When SiC (P63mc) is measured, the band gap is 3.26 eV (4H polytype). Within vdW-DF, 4H-SiC (P63mc) is found to have a computed band gap E$_{g}$ of 2.48 eV.